With r2SCAN0, we obtain for Ba3V2O8 (space group R-3m, #166) a calculated largest gap near E_F of 6.637 eV and a calculated energy gap between occupied and unoccupied states of 6.637 eV. Experiment gives it an optical gap of 4.0 eV (rhombohedral, fundamental absorption boundary, optical absorption). Calculations on substitutional Ga on the Ti site (site 1 of 3) in Li4Ti5O12 (space group C2/c, #15) (1 out of 10) with vdW-DF2 yield a calculated largest gap near E_F of 2.205 eV and a calculated energy gap between occupied and unoccupied states of 0.286 eV. Measurements on Li4Ti5O12 (alloy, Fd-3m) find a band gap of 3.14 eV (film, 295 K, spectroscopic ellipsometry). Calculations on a neutral missing I atom (site 2 of 2) in beta-BiI (space group C2/m, #12) (calculated in a cell of 24 atoms) with rev-vdW-DF2 yield a calculated largest gap near E_F of 0.225 eV and a calculated energy gap between occupied and unoccupied states of 0.000 eV. In the lab, undoped BiI (C2/m) shows a band gap of 0.09 eV (ARPES). Calculations on a neutral Sn vacancy in SnZrCl6 (space group R-3) (32-atom cell) with GW (G0W0 from PBEsol) (remark: doubtful) yield a calculated largest gap near E_F of 2.120 eV.